Simulation summary

As measured, MgO (Fm-3m) has a volume of 9.28 Å³/atom (77 K, diffraction). When wurtzite MgO (P63mc) is calculated with PBE+D3(BJ), the V/N is 11.9 Å^3/atom.
When AlYSc2O6 (P-6m2) is calculated with SevenNet-l3i5 (machine-learned potential), the elastic tensor component C44 is 67.00 GPa.
We ran HSE06@PBE on Ga3In4BN8 (Pm) and found that its calculated VBM–CBM gap is 1.32 eV.
When Ge7Sn (P3m1) (+1.5% biaxial strain in the (0001) plane) is calculated with GFN1-xTB (tight binding), the softest optical mode frequency at q = 0 (negative if unstable) is 33.12 1/cm.
We ran PW91 on Pt3FeNi4 (I4/mmm) (remark: doubtful) and found that its spin polarization around the Fermi energy is -55.91 %.
We ran PET-OMat-S (machine-learned potential) on Zn2Cd3Mg3S8 (C2/m) (remark: without LO-TO splitting) and found that its maximum zone-center phonon frequency (no LO-TO splitting) is 315 1/cm.
When a two-dimensional (2D) nanosheet of Mg4I5Br3 is calculated with PBEsol, the calculated direct band gap is 3.685 eV.
When AlInP2 (P-4m2) is calculated with revTPSS, the V/N is 23.0 Å^3/atom.
We ran PBEsol on L21 GaMnCo2 and found that its K_0 is 222 GPa.
We ran PBE+D3(BJ) on ReSSe (P3m1) (lattice parameters set to WSSe values) and found that its near-Fermi-level density of states (DOS, window half-width ≈ 0.4 eV) is 0.787 states/eV per atom, its spin polarization around the Fermi energy is 4.09 % and its highest spin magnetic moment among all atomic sites is 0.372 Bohr magnetons.
When GeSi11 (Cm) is calculated with GFN1-xTB (tight binding) (remark: without LO-TO splitting), the maximum zone-center phonon frequency (no LO-TO splitting) is 442 1/cm.
We ran PBEsol on NiNa2Cl4 (I4_1/amd) (spins antiparallel between neighbouring (001) planes) and found that its calculated VBM–CBM gap is 0.00 eV.